Formula & Symmetry & System & Functional & Bulk modulus B0 [GPa] & measured \\
\hline
Mg6SSe4Te & P3m1 & - & PBE & 44 & - \\
MgCu2SiSe4 & P-3m1 & - & MACE-MPA-0 (machine-learned potential) & 45 & - \\
gallium antimonate & P3121 & - & SevenNet-l3i5 (machine-learned potential) & 22 & - \\
hexagonal close-packed titanium & - & - & PBE & 114 & bulk modulus 104 GPa (293 K) \\
PtAg3 & Pm-3m & - & LAK & 96 & - \\
ordered AlP0.2As0.8 & R3m & - & GFN1-xTB (tight binding) & 68 & - \\
dimagnesium germanide & Fm-3m & on the lattice of Mg2Sn & PBE+D3 & 21 & unstrained Mg2Ge (Fm-3m): bulk modulus 54.6 GPa (Voigt average from measured stiffnesses) \\
In3P2As & I-4m2 & - & LDA & 67 & - \\
cubic germanium(II) selenide & - & - & r2SCAN & 63 & GeSe (Pnma): bulk modulus 37.9 GPa \\
Al2B3As5 & R3m & - & MACE-MPA-0 (machine-learned potential) & 75 & - \\
Sn5Si7 & P3m1 & - & MACE-MPA-0 (machine-learned potential) & 66 & - \\
Hf3S4Se2 & P3m1 & - & PET-MAD-S 1.6+D3(BJ) (machine-learned potential) & 32 & - \\
osmium diselenide & Pnnm & on the lattice of FeSe2 & PET-OMat-S+D3(BJ) (machine-learned potential) & 295 & - \\
Ba2ScSbO6 & Fm-3m & - & MACE-MPA-0 (machine-learned potential) & 137 & - \\
InPb2PO6 & P4/mmm & - & MACE-MPA-0 (machine-learned potential) & 127 & - \\
fcc elemental ruthenium & - & - & PBE & 306 & Ru (P63/mmc): bulk modulus 320.8 GPa (298 K, isothermal) \\
boron nitride & P-6m2 & - & rev-vdW-DF2 & 140 & BN (cubic, F-43m): bulk modulus 369 GPa \\
La2CuSi & P4/mmm & - & MACE-MPA-0 (machine-learned potential) & 47 & - \\
PtSe2 & P-3m1 & on the lattice of PtS2 & PBE+D3(BJ) & 146 & - \\
ordered NbAs0.5P1.5 & Cm & - & PBE & 145 & - \\
Nb5CN4 & R-3m & - & PET-MAD-S 1.6 (machine-learned potential) & 272 & - \\
Mo3TaC4 & Pm-3m & on the lattice of TaV3C4 & r2SCAN & 508 & - \\
ZrCaO2Se & P4/mmm & - & PBE & 101 & - \\
ordered Sc0.875Al0.125N & C2/m & - & MACE-MPA-0 (machine-learned potential) & 205 & - \\
barium aluminum tantalate & P4/mmm & - & PBE & 156 & - \\
Ga2CS & R3m & - & PBEsol & 97 & - \\
L10 PtPd & P4/mmm & - & BLYP & 162 & - \\
Ga3InSb4 & P-43m & - & PET-OMAD-S (machine-learned potential) & 48 & - \\
C15b AuBe5 & - & - & CHGNet 0.3.0 (machine-learned potential) & 120 & - \\
Li2PbSrH6 & P4/mmm & - & PET-OMat-S (machine-learned potential) & 46 & - \\
LiCsS & P63/mmc & - & PBEsol & 26 & - \\
Al2AsBi & P3m1 & - & r2SCAN & 56 & - \\